Crystal; Space group; Case; experiment; Method; Remark; Result
MoO3; Cmcm; -; MoO3 (orthorhombic alpha-MoO3, Pnma): smallest direct gap = 3.2 eV (nanostructure, diffuse reflectance spectroscopy); HSE06; -; calculated direct gap E_g,dir 1.885 eV
GeSiO4; P-421m; -0.8% biaxial strain in the (001) plane; -; PBEsol; -; "harmonic average of the effective mass of holes over crystal directions 1.252 m_0; ΔE vs. the undeformed cell 1.748 meV atom⁻¹; mean in-plane stress σ_∥ (positive = tensile) -3.761 GPa"
Na₂LaYS₄; I4̄m2; -; -; PBEsol; -; "C33 63.74 GPa; C44 23.72 GPa; isotropic Poisson ratio (VRH) 0.258; polycrystalline longitudinal sound velocity 5.056 km/s; v_t (polycrystal) 2.889 km/s; Debye temperature (elastic) 334.9 K"
Mg₄CdS₃Se₂; R3m; -; -; PBEsol; -; volume 19.0 Å³ per atom
ScPt₃Ge; P4mm; on the lattice of YPt3Ge; -; r2SCAN; doubtful; "isotropic shear modulus μ (Hill approximation) 35.47 GPa; isotropic Poisson ratio (VRH) 0.368; polycrystalline longitudinal sound velocity 3.679 km/s; v_t (polycrystal) 1.683 km/s; Debye temperature (elastic) 213.0 K"
Na₂NbVS₄; P6̄m2; -; -; r2SCAN; doubtful: the gap is so narrow that the bands may be inverted; electron effective mass m* 0.86 m_0
tin dioxide (SnO₂); I4/m; +1.12% shear strain between [100] and [001]; SnO2 (phase not stated): band gap = 3.5 eV (approximate value, undoped n-type); HSE06@PBE; -; calculated energy gap 3.60 eV
Cs₂Rb₂HgSb₂; R3̄m; on the lattice of Cs2K2HgSb2; -; PET-MAD-S 1.6 (machine-learned potential); -; "C44 3.32 GPa; isotropic Poisson ratio (VRH) 0.324; polycrystalline longitudinal sound velocity 2.121 km/s; v_t (polycrystal) 1.083 km/s; Debye temperature (elastic) 97.72 K"
InGaB₂As₄; Cm; at 10 GPa; -; PBEsol; -; "reflectivity R(λ = 589 nm) 38.63 %; index of refraction at 589 nm 4.236; extinction coefficient at 589 nm 0.439; index of refraction at 193 nm 1.488; extinction coefficient at 193 nm 2.989"
calcium orthovanadate (Ca₃V₂O₈); C2/m; -0.75% uniaxial strain along [010]; -; PBEsol; -; electron effective mass m* 1.90 m_0
Na₂UF₈; I4/mmm; -; -; PBEsol; -; formation energy from the elements -3.11 eV/atom
ordered Al₀.₅In₂.₅Zr₂; P4/mmm; -; -; r2SCAN; -; formation energy from the elements -0.28 eV/atom